Calculated properties

According to r²SCANh, HgSe in Pnma (-0.75% biaxial strain in the (100) plane) has a calculated bandgap energy of 0.9 eV. In experiments on unstrained HgSe (F-43m), the band gap is 0.0 eV (zero-gap material).
At the HSE06 level, CoAlF5 in Immm, #71 shows a calculated bandgap energy of 5.0 eV.
At the HSE06 level, InGaN2 in R3m, #160 shows a calculated bandgap energy of 1.2 eV. In the lab, In0.5Ga0.5N (alloy, wurtzite, P63mc) shows a band gap of 1.75 eV (film, 295 K, optical absorption).
According to PBE0, BaSe3 in P-42_1m, #113 has a calculated bandgap energy of 2.5 eV. In experiments on BaSe3 (P-421m), the band gap is 1.6 eV (powder, optical absorption edge).